A 2D sheet of In4Ga2Se5S was studied in DFT (PBEsol), where its computed band-gap energy equals 1.7 eV.
LuAl3 (P63/mmc) was studied in DFT (PBEsol), where its computed band-gap energy equals 0.0 eV. In experiments on LuAl3 (Pm-3m), the band gap is 0 eV (a metal, no gap).
Within GW (G0W0@LDA), trigonal ordered In0.5Sc0.5N (P3m1, no. 156) is found to have a computed band-gap energy of 2.3 eV.
Within DFT (PBEsol), InAlP2 (P3m1) (-2% biaxial strain in the (11-20) plane) is found to have a computed band-gap energy of 1.1 eV. When Al0.5In0.5P (alloy, F-43m) is measured, the smallest direct gap is 2.61 eV (film, 6e+17 carriers per cm³, p-type cladding layer in laser structure, photoreflectance).
hexagonal ordered Mo0.5W0.5S2 (P-6m2, no. 187) was studied in PBE0, where its computed band-gap energy equals 2.1 eV. Measurements on Mo0.5W0.5S2 (alloy, P63/mmc) find a band gap of 1.4 eV (photoluminescence at ambient conditions).
Within r2SCAN meta-GGA, cubic PbHfO3 (Pm-3m) (started as Pmmm) is found to have a computed band-gap energy of 2.9 eV. In the lab, PbHfO3 (perovskite, Pbam) shows a band gap of 3.4 eV (optical measurement).
orthorhombic WPdSi (tungsten palladium silicide) (Pnma, no. 62) (+2% equibiaxial strain in (001)) was studied in RPBE, where its computed band-gap energy equals 0.0 eV.
Within HSEsol, orthorhombic ordered Sn0.75Si0.25O2 (Pmmm, no. 47) (-1% equibiaxial strain in (010)) is found to have a computed band-gap energy of 2.7 eV.
Within r2SCAN meta-GGA, a 2D sheet of PtSe2 (platinum(IV) selenide) is found to have a computed band-gap energy of 1.6 eV.
μ-phase Ta7Fe6 (-0.8% equibiaxial strain in (0001)) was studied in DFT (PBEsol), where its computed band-gap energy equals 0.0 eV.
Within LAK, orthorhombic YNbO4 (yttrium orthoniobate) (Imm2, no. 44) is found to have a computed band-gap energy of 4.4 eV. When YNbO4 (C2/c) is measured, the band gap is 4.1 eV (powder, absorption edge and luminescence excitation).
SeS2 (C2) (at 4 GPa) was studied in HSE06@PBE, where its computed band-gap energy equals 1.5 eV.
monoclinic TaMo3S7Te (Cm, no. 8) (-0.5% equibiaxial strain in (100)) was studied in r²SCAN+rVV10, where its computed band-gap energy equals 0.0 eV.
Within DFT (PBE), orthorhombic NiAl (nickel monoaluminide) (Pmmn, no. 59) is found to have a computed band-gap energy of 0.0 eV. As measured, NiAl (CsCl structure, Pm-3m) has a band gap of 0 eV (metallic, no gap).
trigonal Al2GaP2As (P3m1, no. 156) was studied in DFT-LDA, where its computed band-gap energy equals 1.2 eV.
orthorhombic ordered Sn0.25Si0.75O2 (Pmm2, no. 25) (uniaxially strained by +2% along [001]) was studied in HSE06 hybrid DFT, where its computed band-gap energy equals 4.8 eV.